* Rb3Ho2BiS6 [C2/m, no. 12]: HSE06 hybrid DFT (remark: 4f levels left out) calculated minimum direct band gap 3.87 eV
* copper antimony ditelluride [Pna2_1, no. 33]: r2SCAN+rVV10 calculated minimum direct band gap 0.64 eV, calculated electronic band gap Eg with SOC included 0.28 eV
* La2AgInSe5 [Cmc21]: HSE06 hybrid DFT calculated minimum direct band gap 1.66 eV, calculated electronic band gap Eg with SOC included 1.58 eV
* Ruddlesden-Popper distrontium iridium tetroxide: HSE06 hybrid DFT calculated minimum direct band gap 1.10 eV; vs measured: smallest direct gap 0.43 eV (layered perovskite, K2NiF4-derived, single crystal, 10 K, spectroscopic ellipsometry)